Calculated properties

crystal & symmetry & case & theory & average volume per atom [Å³/atom] & observed \\
\hline
In3Ga2AlN6 & Cm & at 4 GPa & PBE & 13 & - \\
ellisite (Tl$_3$AsS$_3$) & - & at p = 4 GPa & r2SCAN & 24 & Tl3AsS3 (R3m) at ambient pressure: volume = 26.41 Å³/atom (diffraction) \\